Simulation summary

We ran PET-OMat-S (machine-learned potential) on ordered In$_{0.5}$Ga$_{0.5}$P$_{0.5}$As$_{0.5}$ (R3m) ((0001)-plane biaxial strain: +1%) and found that its energy relative to the unstrained cell is 1.925 meV/atom and its mean in-plane stress, positive in tension is 1.188 GPa.

When CrAl2B2 (Imm2) is calculated with DFT (PBEsol), the volume is 11.4 Å³ per atom.

When SnTiPb$_{2}$O$_{6}$ (Amm2) ([001]–[010] shear strain: +4.5%) is calculated with MS2 (remark: doubtful), the hole mass (harmonic mean over directions) is 0.710 m_e.

We ran PET-OMat-S (machine-learned potential) on CSn$_{2}$N$_{4}$ (Pm) and found that its energy of formation is 0.68 eV per atom.

When Sn$_{3}$MgO$_{4}$ (P4mm) (at 2 GPa) is calculated with PBE+D3(BJ), the volume is 16.2 Å³ per atom.

When ordered Cd$_{0.25}$Mg$_{0.5}$Zn$_{0.25}$S$_{0.75}$Se$_{0.25}$ (Cm) ((001)-plane biaxial strain: +1.2%) is calculated with DFT-LDA, the volume is 22.8 Å³ per atom.

We ran HSE06@PBE on Cs$_{2}$SiCl$_{3}$I$_{3}$ (R3m) and found that its calculated smallest direct gap is 1.929 eV.

We ran DFT (PBEsol) on InSc$_{4}$AlN$_{6}$ (C2/m) and found that its mean electron mass is 0.40 electron masses.

When CaCo2O4 (P-1) (on the lattice of CaMn2O4) is calculated with DFT (PBE), the net moment is 0.00 μB per atom.

When Mn$_{2}$CaAs$_{2}$O$_{10}$ (Fddd) is calculated with PBE+U, the net moment is 0.40 μB per atom.

When ordered Hf$_{0.25}$Zr$_{0.5}$Ti$_{0.25}$N (Imm2) ((001)-plane biaxial strain: +0.75%) is calculated with DFT (PBE), the volume is 11.6 Å³ per atom.

We ran GFN1-xTB (tight binding) on ordered Si$_{0.25}$Ge$_{0.75}$ (P3m1) ((0001)-plane biaxial strain: +3%) and found that its energy relative to the unstrained cell is 18.95 meV/atom and its mean in-plane stress, positive in tension is 3.969 GPa.

We ran WC on YN (P6$_{3}$/mmc) and found that its volume is 16.8 Å³ per atom. In experiments on YN (Fm-3m), the volume is 14.50 Å³/atom (diffraction).

We ran HSE06@PBE on NbKO$_{3}$ (Pm-3m) ((001)-plane biaxial strain: +1.5%) (remark: doubtful: a single step from semilocal orbitals may not be sound here) and found that its calculated smallest direct gap is 3.986 eV.

When PAsO4 (Pnma) (-1% biaxial strain in the (100) plane) is calculated with rev-vdW-DF2, the mean electron mass is 1.16 electron masses.

We ran r2SCAN meta-GGA on NbSi$_{2}$CGe$_{2}$ (P3m1) (same cell size and shape as ZrSi$_{2}$CGe$_{2}$) and found that its calculated band gap is 0.00 eV.